Computed values

monoclinic MgZn3O4 (Cm) | HSE | calculated Eg: 3.08 eV [experiment: Mg0.25Zn0.75O (alloy, wurtzite, P63mc): band gap = 3.8 eV (film, 300 K, optical absorption)]
pyrochlore Lu2V2O7 | HSE | maximum atomic magnetic moment μ_max: 0.82 μ_B | net magnetization: 0.19 T | FM stabilisation energy against the most favourable competing order: 5 meV per magnetic atom [experiment: ordered moment = 0.95 μB (powder, for V, 5 K, SQUID saturation moment per V), saturation moment per atom = 0.169 μB (pyrochlore, 4.2 K)]
chondrodite Mg5Si2O8F2 | r²SCAN | modulus of elasticity in shear: 78 GPa | Young's modulus: 194 GPa
K3I2Br (P-3m1) | r²SCAN | theoretical density: 3.00 g/cm³ | energy relative to the most stable decomposition products: 6 meV per atom | cohesive energy Ec: 2.86 eV/atom
rock-salt barium telluride (Fm-3m) | r²SCAN | compression modulus: 31 GPa [experiment: bulk modulus = 35.8 GPa]
orthorhombic copper germanate | r²SCAN+U+rVV10 | maximum atomic magnetic moment μ_max: 0.73 μ_B | net magnetization: 0.00 T | FM stabilisation energy against the most favourable competing order: -14 meV per magnetic atom
orthorhombic Sr3Pd3Ga2 (Pnma) | r²SCAN | modulus of elasticity in shear: 20 GPa | Young's modulus: 52 GPa
orthorhombic Er2FeCo2 (Immm) | r²SCAN (remark: 4f levels left out) | calculated Eg: 0.00 eV
orthorhombic BaLaAgS3 (Pnma) | G0W0 with spin-orbit coupling | calculated Eg: 2.98 eV
tetragonal Nb3Si2 (P4/mbm) | r²SCAN (remark: the crystal is unstable) | energy released on H2 uptake: 0.29 eV per molecule
hexagonal Mn2AlN (P63/mmc) | r²SCAN | magnetization M: 0.00 μB/atom
brannerite-type magnesium metavanadate (C2/m) | r²SCAN | compression modulus: 59 GPa
monoclinic NiTeO4 (P21/c) | r²SCAN+DMFT at 600 K | fractional character of one magnetic ion type at the poorer band-gap edge from DMFT: 0.00 %
tetragonal TiFePt2(213) slab (I4/mmm) | r²SCAN | surface energy γ: 2.38 J/m²
monoclinic La3MnRuS7 (P21) | r²SCAN | maximum atomic magnetic moment μ_max: 4.21 μ_B | net magnetization: 0.00 T | FM stabilisation energy against the most favourable competing order: -55 meV per magnetic atom
RbBS2 (R-3c) | HSE | calculated direct gap Eg^dir: 3.83 eV | calculated band gap with SOC: 3.83 eV
gamma-Be2(BO3)F | r²SCAN | magnetization M: 0.00 μB/atom
rhombohedral MnFe3Si4 (R3) | r²SCAN | E_f: -0.28 eV/atom
Mg4ZnSe5 (R3m) | HSE06+D3 | calculated Eg: 3.16 eV
La2Cu2Pb (Cmmm) | HSE | calculated Eg: 0.00 eV
cubic Ba2CaTeO6(111) slab (Fm-3m) | r²SCAN | surface energy γ: 1.22 J/m²
monoclinic ditungsten trinitride (W2N3) (Cm) | r²SCAN | occupied W d-band center: -4.98 eV
cubic LiTiCoSi (F-43m) | r²SCAN | calculated Eg: 1.52 eV
tetragonal Mg4Cu (P4/nbm), along: 0 0 1 | r²SCAN | c-axis ideal tensile strength σ_ideal: 5.84 GPa | tensile strain at maximum stress: 22 %